Simulation summary

- Ir8Ni3 intermetallic (C2/m), (100) surface plane, 8.1 Å thick film: optB88-vdW average DOS within approximately ±0.2 eV of the Fermi level 1.471 states/eV per atom
- SnSi5C4Ge2 (Pm): mBEEF average DOS within approximately ±0.4 eV of the Fermi level 0.149 states/eV per atom
- chalcopyrite AgAlSe2: MACE-MPA-0+D3(BJ) (machine-learned potential) elastic constant C11 76.26 GPa, elastic constant C12 54.86 GPa, elastic constant C13 50.65 GPa, elastic constant C33 60.50 GPa, elastic constant C44 -0.42 GPa
- Hf3Fe2In3 (P31m): r2SCAN+SOC average DOS within approximately ±0.4 eV of the Fermi level 0.705 states/eV per atom
- La3IrNi2Sn3 intermetallic (P-62m): TM average DOS within approximately ±0.2 eV of the Fermi level 0.460 states/eV per atom
- NbNiSi (niobium nickel silicide) (P4/nmm), Ge_Si, sublattice concentration 1/8: DFT-PBEsol substitution energy E_sub 0.71 eV
- FeRh2Sn intermetallic (I4/mmm): DFT-HSE06 calculated E_gap 0.00 eV
- Ti2RuRh intermetallic (Fm-3m), V_Ti⁰, supercell size: 32 atoms: DFT (LDA) (remark: doubtful) average DOS within approximately ±0.4 eV of the Fermi level 0.834 states/eV per atom
- Ca2Mg3Ga intermetallic (R-3m): TM average DOS within approximately ±0.4 eV of the Fermi level 0.614 states/eV per atom
- Mo3WSe4S4 (Cm): optB86b-vdW calculated E_gap 0.88 eV
- Pd5Sn intermetallic (C2/m): DFT-r2SCAN cell length a 8.678 Å, unit cell dimension b 4.037 Å, length of lattice vector c 5.581 Å
- MgNbPd6 intermetallic (P4/mmm), V_Mg⁰, 32 atoms per supercell, pure elements as reference: r2SCAN+SOC (remark: doubtful: it includes the strain energy of another functional's geometry) formation energy E_f 3.33 eV
- Zr3Ir2NiZnAl2 (Cm), Ti_Zr (site 1 of 2), sublattice concentration 1/9: MS-B86bl average DOS within approximately ±0.4 eV of the Fermi level 0.567 states/eV per atom
- LaYIrGa (Amm2), (010) surface, 4.2 Å film: DFT-PBEsol average DOS within approximately ±0.2 eV of the Fermi level 0.935 states/eV per atom
- Hf2PtAu intermetallic (P2_1/m), (100) surface plane, 10.2 Å thick film: DFT (LDA) (remark: doubtful: it includes the strain energy of another functional's geometry) specific surface energy 2.10 J/m2
- Cu2ZnSiS4 (Pmn21), Sb substituting for Si, 1 in 4: HSE03 calculated largest gap near E_F 1.066 eV, calculated occupied-unoccupied gap 0.493 eV, total spin moment m_s of the cell 1 μ_B, maximum local spin moment 0.155 μ_B; vs experimental value: undoped Cu2ZnSiS4 (orthorhombic, wurtzite-derived, Pmn21): band gap 3.04 eV
- TiS2I2 (C2/m), V_S⁰ (site 1 of 2), supercell size: 30 atoms: r2SCAN+D3(BJ) calculated largest gap near E_F 0.929 eV, calculated occupied-unoccupied gap 0.929 eV
- W3Si4 (tungsten silicide) (I4/mmm): DFT-r2SCAN enthalpy of formation -0.27 eV per atom
- Ba2Pt3PdZn4 intermetallic (P-4m2), H_i⁰, supercell size: 30 atoms: r2SCAN+SOC average DOS within approximately ±0.4 eV of the Fermi level 0.331 states/eV per atom
- Ti3Nb3Ge4 (C2), Sb substituting for Ge (site 2 of 3), 1 in 12: DFT-PBEsol substitution energy E_sub 1.32 eV
- TaW6Mo intermetallic (P4/mmm), Mo_W⁰ (site 3 of 3), 32 atoms per supercell, pure elements as reference: DFT-r2SCAN formation energy E_f -0.03 eV
- La3Pt2Ge4 (lanthanum platinum germanide) (C2/m), Lu_La (site 2 of 2), 16.7% Lu doping: DFT-HSE06 average DOS within approximately ±0.4 eV of the Fermi level 0.376 states/eV per atom
- ordered Mg0.25Cd1.75Si (P-43m): SCAN enthalpy of formation 0.18 eV per atom
- (110)-oriented full-Heusler TiRu2Si surface, 18.9 Å thick film: optB88-vdW calculated E_gap 0.00 eV; vs experimental value: bulk TiRu2Si (Fm-3m): band gap 0.24 eV (polycrystal)
- InGaZnO4 (indium gallium zinc oxide) (R3m), Sn_Zn, sublattice concentration 1/4: PBE0 calculated largest gap near E_F 1.891 eV, calculated occupied-unoccupied gap 1.800 eV; vs experimental value: undoped InGaZnO4 (R-3m): band gap 3.27 eV (powder, optical gap)
- Mg3Pd12Ag intermetallic (P4/mmm), H_i⁰, 32 atoms per supercell, pure elements as reference: SevenNet-l3i5 (machine-learned potential) formation energy E_f -0.06 eV
- SnZr2MoS8 (tin zirconium molybdenum sulfide) (C2/m), Sn_Zr⁰, 24 atoms per supercell, pure elements as reference: MACE-MPA-0 (machine-learned potential) formation energy E_f 3.30 eV
- K4CdCl6 (potassium cadmium chloride) (R-3c), V_K⁰ (8-fold site), supercell size: 44 atoms: DFT-HSE06 total spin moment m_s of the cell 1 μ_B, maximum local spin moment 0.112 μ_B
- InGeGaTe3 (P3m1), Zn_Ga, sublattice concentration 1/4: DFT-r2SCAN average DOS within approximately ±0.4 eV of the Fermi level 0.343 states/eV per atom
- Rh2Pd13 intermetallic (P-1), Au_Rh, sublattice concentration 1/4: HISS (remark: doubtful) total spin moment m_s of the cell 15.93 μ_B, maximum local spin moment 1.806 μ_B
- PtCu3 intermetallic (I4/mmm): r2SCAN+SOC average DOS within approximately ±0.4 eV of the Fermi level 0.382 states/eV per atom
- Ga7AlAs7Sb (R3m), V_Ga⁰ (site 2 of 7), 48 atoms per supercell, pure elements as reference: DFT-HSE06 (remark: doubtful: it includes the strain energy of another functional's geometry) formation energy E_f 2.06 eV